{"formula": "RuPt2Au", "sg": "P4/mmm", "xc": "PET-OMAD-S (machine-learned potential)", "shear modulus (Hill average) [GPa]": 82.87, "Young's modulus (Hill average) [GPa]": 222.8, "elastic constant C11 [GPa]": 386.9, "elastic constant C12 [GPa]": 155.6, "elastic constant C13 [GPa]": 188.7, "elastic constant C33 [GPa]": 309.3}
{"formula": "SbSeCl", "sg": "C2/m", "case": "under biaxial strain of +1% in the (100) plane", "xc": "r²SCAN+D3(BJ)", "volume [Å³ per atom]": 28}
{"formula": "Rb2PdAsP", "sg": "P2_1/m", "case": "under biaxial strain of +1.2% in the (001) plane", "xc": "r2SCAN", "volume [Å³ per atom]": 30}
{"formula": "Sn2TeSe4S2", "sg": "C2", "xc": "LDA", "remark": "without LO-TO splitting", "highest zone-center phonon frequency [cm⁻¹]": 285}
{"formula": "CsRbLi2Se2", "sg": "P4mm", "xc": "PBEsol", "mean electron effective mass [electron masses]": 0.26}
{"formula": "K2SeSO5", "sg": "P1", "xc": "DD-r²SCANH", "computed smallest direct gap [eV]": 7.956}
{"formula": "SnPbGe2", "sg": "P3m1", "xc": "rev-vdW-DF2", "elastic constant C33 [GPa]": 74.95, "elastic constant C44 [GPa]": 18.97, "Poisson's ratio (Hill average)": 0.264, "longitudinal speed of sound in a polycrystal [km/s]": 3.308, "transverse speed of sound in a polycrystal [km/s]": 1.874, "elastic Debye temperature [K]": 195.0}
{"formula": "Ba3FeNb2O9", "sg": "P-3m1", "xc": "MS0", "net magnetic moment [μB per atom]": 0.3}
{"formula": "tetragonal zircon BiVO4", "case": "under biaxial strain of -1.6% in the (001) plane", "xc": "r2SCAN", "static dielectric constant": 39, "measured": "unstrained BiVO4 (C2/c): static permittivity = 68 (polycrystal, microwave measurement at 5 GHz)"}
{"formula": "Cd3Hg3Se2Te4", "sg": "C222", "xc": "r2SCAN", "computed band gap [eV]": 0.2}
{"formula": "InCu3", "sg": "P-6m2", "xc": "mBEEF", "volume [Å³ per atom]": 14}
{"formula": "In3Al4P7", "sg": "R3m", "xc": "PBEsol", "remark": "without LO-TO splitting", "highest zone-center phonon frequency [cm⁻¹]": 460}